Simulation summary

- Cs3PS3 in R3m, -1.5% uniaxial strain along [1-100]: BLYP (remark: doubtful: it relaxed to a cell whose proportions differ from the given one's by over 8%) computed direct band gap 2.569 eV
- Co3Ru in R-3m: r2SCAN (remark: without LO-TO splitting) highest Γ-point phonon frequency 273 cm⁻¹
- AuMo2 in Fmmm: HSE06 atomic volume 16.0 Å³ per atom
- Bi2Sr3Se4Te2 in R-3m: PBEsol (remark: doubtful: it includes the strain energy of another functional's geometry) ΔEf -1.22 eV/atom
- Cu3AsSe3S in R3m, at 1 GPa: LDA N(E) within ~0.2 eV of EF 0.362 states/eV per atom
- PtB (platinum monoboride) in P-3m1: PBEsol atomic volume 11.4 Å³ per atom; vs measured: PtB (P63/mmc): volume = 9.91 Å³/atom (diffraction)
- ordered FrCs1.5Rb0.5H3 in Cm: r2SCAN+D3(BJ)-ATM+SOC atomic volume 31.3 Å³ per atom
- ordered In0.5Ga0.5As0.25Sb0.75 in P-4m2, on the lattice of In2Al2AsSb3: r2SCAN (remark: without LO-TO splitting) highest Γ-point phonon frequency 217 cm⁻¹
- ZnMnSe2 in P-4m2: r2SCAN+rVV10 (remark: not the ground state) elastic modulus C33 20.30 GPa, elastic modulus C44 17.02 GPa, largest local spin magnetic moment μ_spin 4.403 μ_B, ν_VRH 0.243
- β′-molybdic oxide: PET-OMAD-S (machine-learned potential) atomic volume 13.5 Å³ per atom; vs measured: volume = 13.18 Å³/atom (diffraction)
- Al5Ag in C2/m: EAM (force field) (remark: without LO-TO splitting) highest Γ-point phonon frequency 292 cm⁻¹
- Sn2HfS6 in R-3: LDA effective mass of electrons 0.46 m₀